DFT results

SnSSe (space group Imma), (110) surface plane, 10.6 Å film; r²SCAN; electron affinity χ: 5.19 eV
AlCuTi2 (space group Cmmm), Zr replacing Ti, 25% Zr; WC; DOS near EF (about ±0.4 eV): 0.926 states/eV per atom
HgCd2STe2 (space group P3m1), I substituting for Te (next to 1 Cd and 3 Hg), 1 in 8; PET-OMat-S+D3(BJ) (machine-learned potential); substitution energy: -0.40 eV
ZrWAlC (space group P-6m2), Ta substituting for Zr, 1 in 8; GGA-PBEsol; DOS near EF (about ±0.4 eV): 0.479 states/eV per atom
Hf5Si3N (space group P6_3/mcm), vanadium replacing Hf (8-fold site), 1 in 20; GGA-PBE; lattice parameter a: 7.798 angstrom; lattice constant c: 5.501 angstrom; doped-site bond distance d_avg, averaged over the 8 nearest neighbours: 2.653 angstrom; lattice volume change on a per-atom basis: -1.503 %
Hf3Si3N8 (space group R3), In replacing Si, 1 in 6; GGA-PBEsol; total spin magnetic moment of the cell: 1 Bohr magnetons; maximum site-projected spin moment: 0.359 Bohr magnetons
Al3InN4 (space group Pm-3m); GGA-PBEsol; lattice parameter a: 4.251 angstrom
α-Ti2O3, (0001) surface plane, 6.9 Å film; WC; DOS near EF (about ±0.2 eV): 1.191 states/eV per atom
WMoCSi (space group P31m); GGA-PBEsol; atomic volume: 12.4 Å^3/atom
Sr2CaF6 (space group P-3m1), (11-20) surface, 7.9 Å film; DFT-LDA; mean nearest-neighbour distance: 2.312 angstrom; film thickness (nucleus to nucleus): 5.992 angstrom; shortest nearest-neighbor distance: 2.206 angstrom
defect chalcopyrite In2ZnSe4; PET-OMat-S+D3(BJ) (machine-learned potential); atomic volume: 26.7 Å^3/atom; vs experiment: volume = 26.60 Å³/atom (diffraction)
ScTaO4 (space group Cmmm), neutral Sc vacancy, 24-atom cell, from the pure elements; GGA-PBEsol (remark: doubtful: it includes the strain energy of another functional's geometry); formation energy E_f: 14.21 eV